Simulation summary

| compound | symmetry | case | method | result | experimental value |
|---|---|---|---|---|---|
| trigonal CsF6RbSn | P312 | - | HSE | E_f -2.8 eV per atom | - |
| tetragonal CoFeMn14 | P4/mmm | - | MACE-MPA-0 (machine-learned potential) | V/N 11 Å³/atom | - |
| tetragonal CoNi2Pd2 | I4mm | - | HSE | magnetic moment 0.9 Bohr magnetons per atom | - |
| BP | P63/mmc | -1.5% biaxial strain in the (0001) plane | HSE | computed minimum direct band gap 1.252 eV; hole conductivity effective mass (directional harmonic mean) 0.335 mₑ | BP (F-43m): smallest direct gap = 4.25 eV (film, photo- and electroreflectance) |
| rhombohedral Co2Fe2In | R-3m | - | GGA-PBEsol | V/N 12 Å³/atom | - |
| 36H-SiC | P3m1 | +6.75% shear strain between [0001] and [11-20] | DD-RSH-CAM | computed minimum direct band gap 3.833 eV | unstrained SiC (3C, F-43m): smallest direct gap = 6.0 eV (298 K) |
| Mo3Pt2Cu3 | R32 | - | MACE-MPA-0 (machine-learned potential) | Voigt–Reuss–Hill shear modulus 69.08 GPa; isotropic Young's modulus in the Voigt–Reuss–Hill (VRH) scheme 189.1 GPa; elastic modulus C11 331.2 GPa; elastic modulus C12 188.2 GPa; elastic modulus C13 196.5 GPa; elastic modulus C33 332.0 GPa | - |
| trigonal O8P2SrZr | P-3m1 | - | LAK | V/N 14 Å³/atom | - |
| tetragonal CuHfSi2 | P4/nmm | - | HISS | compression modulus 147 GPa | - |
| orthorhombic AlMgZr6 | Cmmm | Cmmm order | GGA-PBEsol | E_f -0.2 eV per atom | - |
| LaPdMnGe2 | I-4m2 | spins up-up-down | AM05 | density of states within about 0.4 eV of the Fermi energy 0.565 states/eV per atom; DOS spin polarization near E_F -1.65 %; maximum site-projected spin moment 3.429 Bohr magnetons | - |
| Ir3NiCu2 | P4mm | - | PET-OMat-S (machine-learned potential) | compression modulus 226 GPa | - |
| trigonal ordered Sr0.5Ca0.5AuAl | P-3m1 | - | r²SCAN | E_f -0.7 eV per atom | - |
| Hf6GaSi | P-6m2 | - | PET-OMAD-S (machine-learned potential) | E_f -0.3 eV per atom | - |
| tetragonal ordered Hf0.5Ti0.5IrCoGa | P-4m2 | - | PET-OMat-S (machine-learned potential) | compression modulus 191 GPa | - |
| orthorhombic Ge3Y | Cmcm | +2% biaxial strain in the (100) plane, other dimensions held | HSE12s | computed band gap 0.0 eV | - |